With rev-vdW-DF2, we obtain for P in Immm, orthorhombic (at 4 GPa) a cell volume per atom of 14.4 Å³ per atom. As measured, P (Cmce) at ambient pressure has a volume of 19.03 Å³/atom (293 K, diffraction).
Calculations on Zn4S2SeTe in I-42m with r2SCAN meta-GGA yield a cell volume per atom of 22.4 Å³ per atom.
Calculations on ordered Mo₀.₅W₀.₅Ir₃Ge₄ in R3, rhombohedral (at 4 GPa) with DFT (PBEsol) yield a cell volume per atom of 14.7 Å³ per atom.
Calculations on ScFeCo in Imma, orthorhombic with SevenNet-l3i5 (machine-learned potential) yield a cell volume per atom of 13.7 Å³ per atom.
With rVV10, we obtain for CuOBr in Pna21 a cell volume per atom of 19.8 Å³ per atom.
Calculations on ordered CuSn₀.₅Si₀.₅P₂ in Aem2, orthorhombic with DFT (PBEsol) yield a cell volume per atom of 19.1 Å³ per atom.
Calculations on rhombohedral perovskite LaCoO₃ (-0.5% biaxial strain in the (0001) plane) with PET-OMat-S (machine-learned potential) yield a cell volume per atom of 11.4 Å³ per atom. Experiment gives unstrained LaCoO3 (Pm-3m) a volume of 11.15 Å³/atom (diffraction).
Calculations on B19 VPt (at 5 GPa) with r2SCAN meta-GGA yield a cell volume per atom of 13.8 Å³ per atom. As measured, VPt (P4/mmm) at ambient pressure has a volume of 14.08 Å³/atom (diffraction).